Simulation summary

We ran WC on a (100) slab of N2TaW in #31 (film 7.6 angstroms in thickness) and found that its calculated energy band gap is 0.00 eV.
We ran WC on N3TaW2 in #6 and found that its calculated energy band gap is 0.00 eV.
When GeN2OSi in #8 is calculated with HSE06, the calculated energy band gap is 5.22 eV.
When NaLi3H4 in Pm-3m is calculated with PBE, the calculated energy band gap is 3.47 eV.
We ran LDA on ordered HfSTe0.25Se0.75 in #1 and found that its calculated energy band gap is 0.35 eV.
We ran r2SCANh on a (100) slab of AgKS4Sb2 in #5 (film 10.2 angstroms in thickness) and found that its calculated energy band gap is 2.25 eV.
When a (010) slab of ordered Ba0.5Sr0.5FI in #11 (film 4.6 angstroms in thickness) is calculated with HSE06@PBE, the calculated energy band gap is 5.38 eV.
We ran HSE06@PBE on β-AlGaO3 and found that its calculated energy band gap is 5.07 eV. Measurements on AlGaO3 (alloy, R-3c) find a band gap of 6.45 eV (film, XPS energy-loss onset).
We ran HSE06@PBE on ordered Ge0.5Si2.5N4 in #6 and found that its calculated energy band gap is 5.60 eV.
When AgBiO2 in #26 is calculated with PBE, the calculated energy band gap is 0.85 eV.
We ran HSE06@PBE on ordered Sn0.5Si0.5O2 in #65 and found that its calculated energy band gap is 3.66 eV.
We ran RPBE on a (110) slab of S4SnTi in #74 (film 10.0 angstroms in thickness) and found that its calculated energy band gap is 0.94 eV.
We ran PBE on a (10-10) slab of wurtzite silicon carbide (10.6 Å thick hydrogen-passivated film) and found that its calculated energy band gap is 2.70 eV. Experiment gives bulk SiC (2H, P63mc) a band gap of 3.2 eV.
We ran HSE06 on a (10-10) slab of silicon-XII (3.4 Å thick hydrogen-passivated film) and found that its calculated energy band gap is 3.57 eV. As measured, bulk Si (Fd-3m) has a band gap of 1.1 eV (bulk).
We ran LDA on a (110) slab of B2 ruthenium aluminide (film 12.6 angstroms in thickness) and found that its calculated energy band gap is 0.00 eV. In the lab, bulk RuAl (Pm-3m) shows a band gap of 0 eV (metallic, no gap).
We ran HSEsol on O3S3W2 in #69 and found that its calculated energy band gap is 0.00 eV.